Computed values

When Al2AsP in P3m1, No. 156 ((10-10) in-plane biaxial strain of +1.5%) is calculated with PBE, the lowest Γ-point phonon frequency excluding acoustic modes (imaginary reported as negative) is 90.20 1/cm and the average high-frequency dielectric constant is 8.903.
We ran revPBE on TaP in P-6m2 and found that its formation energy is -0.93 eV atom⁻¹.
When ZrGeSi2O8 in P3, No. 143 (at a pressure of 4 GPa) is calculated with r2SCAN, the volume change is -10.80 %.
We ran PBEsol on zincblende gallium antimonide in F-43m, No. 216 and found that its a-axis lattice constant is 6.111 Å, its volumetric mass density is 5.573 g cm⁻³ and its average nearest-neighbor distance ⟨dNN⟩ is 2.646 Å. Experimentally, it has a = 6.096 Å (zincblende, 298 K) and a density of 5.619 g/cm³ (sphalerite).
When MgAl2ZrO6 in P4/mmm, No. 123 is calculated with PBEsol, the volumetric mass density is 4.625 g cm⁻³, the average nearest-neighbor distance ⟨dNN⟩ is 1.954 Å, the a-axis lattice constant is 3.604 Å, the unit-cell parameter c is 7.337 Å and the average Mg-site bond length (12 nearest neighbors) is 2.660 Å.
We ran PBEsol on layered hexagonal aluminum nitride (remark: without LO-TO splitting) and found that its highest phonon wavenumber at q = 0 (without LO–TO splitting) is 688 1/cm. As measured, AlN (F-43m) has a highest zone-centre phonon of 646 cm⁻¹ (film, infrared spectroscopic ellipsometry).
We ran CHGNet 0.3.0 (machine-learned potential) on zincblende SiSn and found that its S-wave velocity of the polycrystalline material is 1.708 km/s and its elastic Debye temperature θD is 190.6 K.
We ran LDA on CSi3O8 in P3m1, No. 156 (remark: doubtful: it includes the strain energy of another functional's geometry) and found that its formation energy is -2.42 eV atom⁻¹.
We ran PBEsol on GeSi3 in Cm, No. 8 ((001) in-plane biaxial strain of -1%) and found that its longest Si–neighbour distance in the first coordination sphere is 2.406 Å and its out-of-plane strain ε⊥ for the (001) orientation is 0.466 %.
We ran CHGNet 0.3.0 (machine-learned potential) on rhombohedral trinickel diselenide ((0001) in-plane biaxial strain of -0.5%) and found that its volume is 15.2 A^3/atom. Experiment gives unstrained Ni3Se2 (R32) a volume of 15.21 Å³/atom (diffraction).
We ran PBEsol on Al3NPAs in P3m1 and found that its lowest Γ-point phonon frequency excluding acoustic modes (imaginary reported as negative) is 74.10 1/cm.
We ran PBEsol on a free-standing 2D crystal of CoC2N2S2 (uniaxial ΔL/L0 = +3% along the in-plane direction orthogonal to a shortest lattice vector) and found that its work function φ is 4.93 eV.
When In3GaSe3S in P3m1 is calculated with GW (G0W0 from PBE), the calculated Eg^dir is 1.117 eV.
We ran PBEsol on Sr2TiNbO6 in P4/mmm (+3% uniaxial strain along [100]) and found that its volume is 12.6 A^3/atom.
When Sc3YIn2Ga3N9 in P31m (-3% uniaxial strain along [1-100], other dimensions held) is calculated with PBEsol, the average nearest-neighbor distance ⟨dNN⟩ is 2.149 Å, the shortest Ga–X distance (X in the first shell) is 2.046 Å and the longest Ga–neighbour distance in the first coordination sphere is 2.251 Å.
When NaMoO2 in R-3m, No. 166 is calculated with PBEsol, the electronic density of states near the Fermi level (within about 0.2 eV) is 0.263 states/eV per atom and the avg. Fermi velocity vF is 6.328 10⁵ m/s.
When WRu in P4/mmm, No. 123 is calculated with PW91, the lowest Γ-point phonon frequency excluding acoustic modes (imaginary reported as negative) is 133.4 1/cm.
We ran PBEsol on Ga4P3As in I-42m, No. 121 and found that its bulk modulus K is 81 GPa.
When V6GaPb in Pm-3 is calculated with SCAN (remark: doubtful: it includes the strain energy of another functional's geometry), the formation energy is -0.05 eV atom⁻¹.
We ran PBEsol on cesium strontium bromide in Pnma, No. 62 ((001) in-plane biaxial strain of +3%) and found that its calculated Eg^dir is 4.227 eV.
When LuCr4Mn3O12 in Im-3, No. 204 is calculated with PBE+U, the maximum site-projected spin moment is 3.980 μ_B.
When KAlTe2 in Amm2 is calculated with r2SCAN+rVV10, the electronic density of states near the Fermi level (within about 0.2 eV) is 0.413 states/eV per atom and the avg. Fermi velocity vF is 6.031 10⁵ m/s.
When La3Si2 in P4/mbm, No. 127 ((001) in-plane biaxial strain of -0.8%) is calculated with r2SCAN, the calculated band gap is 0.00 eV.
When Al2NP in R3m, No. 160 ((0001) in-plane biaxial strain of -3%) is calculated with LDA, the energy difference ΔE with respect to the unstrained lattice is 17.97 meV per atom and the mean in-plane stress (negative in compression) is -5.234 GPa.
We ran PBE on lead indium niobate in Amm2, No. 38 and found that its volume is 15.3 A^3/atom.
We ran rigid-ion Morse (force field) on Sn3SiO8 in R-3 (remark: without LO-TO splitting) and found that its highest phonon wavenumber at q = 0 (without LO–TO splitting) is 826 1/cm.
We ran rVV10 on Ge2SSe in Amm2, No. 38 (at a pressure of 1 GPa) and found that its a-axis lattice constant is 4.019 Å, its unit-cell parameter b is 3.992 Å, its unit-cell parameter c is 11.12 Å, its volumetric mass density is 4.768 g cm⁻³, its average nearest-neighbor distance ⟨dNN⟩ is 2.477 Å and its Ge-site bond distance averaged over the first neighbor shell is 2.715 Å.
We ran GW (G0W0 from PBE) on gamma-copper(I) chloride and found that its calculated Eg^dir is 1.270 eV. Experimentally, it has a band gap of 3.4 eV (0 K).
When WMoS6 in P4mm, No. 99 is calculated with WC (remark: doubtful), the electronic density of states near the Fermi level (within about 0.2 eV) is 0.277 states/eV per atom.
When Cd2AsVO6 in Cmc21 is calculated with PBE+U, the maximum site-projected spin moment is 1.870 μ_B.
When LaCrGe3 in P63/mmc, No. 194 (under biaxial strain of +3% in the (10-10) plane, other dimensions fixed) is calculated with PET-OMat-S (machine-learned potential), the energy difference ΔE with respect to the unstrained lattice is 18.97 meV per atom and the mean in-plane stress (negative in compression) is 4.849 GPa.
We ran rev-vdW-DF2 on InAgO in Pma2 (-0.8% uniaxial strain along [010]) and found that its a-axis lattice constant is 6.916 Å, its unit-cell parameter b is 3.986 Å, its unit-cell parameter c is 8.313 Å, its volumetric mass density is 6.918 g cm⁻³, its average nearest-neighbor distance ⟨dNN⟩ is 2.149 Å and its shortest In–X distance (X in the first shell) is 2.164 Å.